Within DFT (PBEsol), tetragonal CoTa2(101) surface (#140) (film 5.7 angstroms in thickness) is found to have an E_surf of 3.1 J m-2.

Within DFT (PBEsol), a (100) surface slab of Cu2ThGe2 (thickness ≈ 8 Å, indices referred to the ordered cell, Au substituted for the outermost Cu) (remark: doubtful) is found to have a near-Fermi-level density of states (DOS, window half-width ≈ 0.2 eV) of 0.519 states/eV per atom.

Within DFT (r2SCAN), a neutral vacant O site (site 5 of 6) in trigonal ZnMgO2 (#156) (pure-element reservoirs, 48-atom supercell) is found to have a defect formation energy of 5.8 eV.

A Mg substitutional on Si (site 1 of 7) in trigonal SnSi7 (#156) (1 of 28 replaced) was studied in DFT (PBEsol), where its lattice parameter a equals 3.917 Å, its lattice parameter c equals 13.19 Å, its average bond length at the dopant site (4 nearest neighbors) equals 2.559 Å and its per-atom volume change ΔV/V0 equals 1.638 %.

Within DFT (r2SCAN), InAlO3 (R3m) (remark: doubtful: it includes the strain energy of another functional's geometry) is found to have an E_f of -2.5 eV/atom.

tetragonal SnHfO4 (#88) was studied in MACE-MPA-0+D3(BJ) (machine-learned potential), where its E_f equals -2.8 eV/atom.

cubic BiHgCa (#216) was studied in vdW-DF, where its near-Fermi-level density of states (DOS, window half-width ≈ 0.4 eV) equals 0.545 states/eV per atom.

tetragonal Sn3ZnO4 (#107) was studied in PBE+D3(BJ)+U, where its calculated band gap equals 1.2 eV.

rhombohedral Ga4InAs4Sb(11-20) surface (#160) (film 4.1 angstroms in thickness) was studied in HSEsol, where its valence band maximum below the vacuum level equals 5.6 eV.

Within r2SCAN+D3(BJ), a 2D sheet of brucite MgH2O2 (3-layer) is found to have an electron affinity χ of 0.6 eV.

orthorhombic PtIrGeSi (#26) was studied in optB86b-vdW (remark: doubtful: it includes the strain energy of another functional's geometry), where its E_f equals -0.5 eV/atom.

Within PBE+D3(BJ), monoclinic VZrHfTe6 (#8) is found to have a mean atomic volume of 27 Å³/atom.

Within revPBE, a (11-20)-oriented surface of rhombohedral NaYS2 (sodium yttrium sulfide) (#166) (film 8.0 angstroms in thickness) is found to have a valence band maximum below the vacuum level of 5.0 eV.

Within DFT (PBE), a neutral vacant Hf site in monoclinic HfTiO4 (hafnium titanate) (#11) (24-atom host supercell) (remark: doubtful: the cells may be in different spin or electronic states, so their differences needn't come from the stated change) is found to have a total spin moment per cell of 4 μB and a largest on-site spin moment of 0.772 μB.

triclinic NbTaBr5Cl3 (#1) was studied in PBE+D3(BJ), where its mean atomic volume equals 27 Å³/atom.

rutile tin(IV) oxide(100) surface (film 7.2 angstroms in thickness) was studied in HSE06@PBE, where its calculated band gap equals 3.0 eV. Experiment gives bulk SnO2 (P42/mnm) a band gap of 3.6 eV (bulk).

Within DFT (PBE), a neutral vacant Al site (site 1 of 3) in monoclinic Al3GaO6 (#8) (30-atom host supercell) is found to have a total spin moment per cell of 2.999 μB and a largest on-site spin moment of 0.629 μB.

Within DFT (PBE), a Hf substitutional on Ti (next to 4 Li and 8 Ti) in tetragonal LiAgTi2 (#99) (x_Hf = 25%) is found to have a lattice parameter a of 2.956 Å, a lattice parameter c of 8.304 Å, an average bond length at the dopant site (12 nearest neighbors) of 3.013 Å and a per-atom volume change ΔV/V0 of 4.146 %.

Na3LiC2O6 (Cm) was studied in DFT (PBEsol) (remark: doubtful: it includes the strain energy of another functional's geometry), where its energy of mixing ΔE_mix (reference states: Na2CO3 and Li2CO3, both in space group C2/m) equals 24.97 meV per atom.

hexagonal Mo3CrC2N2(11-20) surface (#187) (film 4.2 angstroms in thickness) was studied in DFT (r2SCAN) (remark: doubtful), where its near-Fermi-level density of states (DOS, window half-width ≈ 0.2 eV) equals 0.637 states/eV per atom.

Within DFT (LDA), the (110) surface of In2Si2O7 (C2/m) (10.3 Å film) is found to have a valence band maximum below the vacuum level of 7.6 eV.

A F substitutional on O in rutile hafnium(IV) oxide (x_F = 12.5%) was studied in DFT (r2SCAN), where its total spin moment per cell equals 0.970 μB and its largest on-site spin moment equals 0.350 μB.

Within r2SCAN+rVV10, hexagonal Ga2AlB3N3As3 (#189) is found to have a CBM effective mass of 0.28 m₀.

SnCSi10 (Cm) was studied in GFN1-xTB (tight binding), where its frequency of the highest optical mode at Γ in the computed cell equals 601.8 1/cm.

Within DFT (PBE), the (10-10) surface of Pb6S5Se (P-3m1) (3.7 Å film) is found to have a ⟨dNN⟩ of 2.660 Å, a distance between the top and bottom atomic planes of the slab of 3.099 Å and a shortest interatomic distance d_min of 2.547 Å.

Within DFT (r2SCAN), the (10-10) surface of wurtzite ZnO (P63mc) (11.4 Å film) is found to have an electron affinity χ of 4.6 eV. In the lab, the (10-10) surface of ZnO (P63mc) shows an electron affinity of 4.6 eV ((10-10) face).

Within DFT (PBEsol), trigonal MoWC (#156) is found to have a mean atomic volume of 12 Å³/atom.

Within HSE06@PBE, a 2D sheet of 3R-moly disulfide (2-layer) is found to have a calculated band gap of 1.8 eV.

ThSi2-type BaGe2 (I41/amd) was studied in DFT (PBEsol), where its lattice parameter a equals 4.732 Å, its lattice parameter c equals 14.64 Å, its theoretical density equals 5.724 g/cm3, its ⟨dNN⟩ equals 2.772 Å and its shortest interatomic distance d_min equals 2.462 Å. Experimentally, it has a = 4.769, c = 14.737 Å (diffraction) and a density of 5.6 g/cm³ (alpha-ThSi2 type, high-pressure phase, measured density).

PbFCl-type BaFI(100) surface (film 6.9 angstroms in thickness) was studied in DFT (PBEsol), where its E_surf equals 0.4 J m-2.

Within DFT (PBE), rhombohedral In4NP3(11-20) surface (#160) (film 10.2 angstroms in thickness) is found to have an E_surf of 0.4 J m-2.

Within DFT (r2SCAN), tetragonal Hf3Ge2 (#127) is found to have a near-Fermi-level density of states (DOS, window half-width ≈ 0.2 eV) of 0.609 states/eV per atom.